Computed values

crystal	space group	case	theory	remark	result	experimental value
alpha-MnTe	No. 194	(20-23) facet	r2SCAN+rVV10	-	ionization energy 4.8 eV	MnTe (P63mc): ionisation energy 5 eV (film, UPS work function plus XPS valence-band maximum)
Li<sub>3</sub>Ag<sub>2</sub>F<sub>4</sub>	No. 164	(01-16) facet	r2SCAN meta-GGA	-	surface energy 0.5 J/m2	-
Zn(OH)<sub>2</sub>·H<sub>2</sub>O	No. 146	(01-12) facet	r2SCAN meta-GGA	-	surface energy 0.3 J/m2	-
LiBSe<sub>2</sub>	No. 122	-	r2SCAN+rVV10	-	formation energy -0.7 eV/atom	-
Lu2Ge3O9	P213	-	r2SCANh	without LO-TO splitting	highest zone-center phonon frequency 874 cm-1	-
CdZnTeS	No. 160	temperature: 300	Boltzmann equation in PET-MAD, on a structure that the potential relaxed and DFT didn't	-	share of the lattice thermal conductivity that is tunnelling between modes at 300 K by the Boltzmann equation in a learned potential 0.56 %; share of the heat-carrying phonons' scattering that is by four-phonon collisions at 300 K by the Boltzmann equation in a learned potential 22.5 %; free path beyond which half of the heat is carried at 300 K by the Boltzmann equation in a learned potential 140.2 nm; lattice thermal conductivity along a at 300 K by the Boltzmann equation in a learned potential 11.32 W/(m K); lattice thermal conductivity along b at 300 K by the Boltzmann equation in a learned potential 11.32 W/(m K); lattice thermal conductivity along c at 300 K by the Boltzmann equation in a learned potential 8.78 W/(m K)	-
SmS<sub>2</sub>	No. 12	temperature: 300	Boltzmann equation in PET-OMat, on a structure that the potential relaxed and DFT didn't	-	mean lattice thermal conductivity at 300 K by the Boltzmann equation in a learned potential 5.71 W/(m K); lattice thermal conductivity in its best direction at 300 K by the Boltzmann equation in a learned potential 6.77 W/(m K); lattice thermal conductivity in its worst direction at 300 K by the Boltzmann equation in a learned potential 5.16 W/(m K); ratio of the best direction's lattice thermal conductivity to the worst's at 300 K by the Boltzmann equation in a learned potential 1.31; mean lattice thermal conductivity with one isotope of each element at 300 K by the Boltzmann equation in a learned potential 5.84 W/(m K); mean width of the phonons, as a share of their frequency, at 300 K by the Boltzmann equation in a learned potential 1.74 %	-
GeSe	No. 186	-	HSEsol, of the electrons alone, at long wavelengths	-	birefringence 0.933; refractive index 2.485	GeSe (Pnma): refractive index 4.25 (at 589 nm)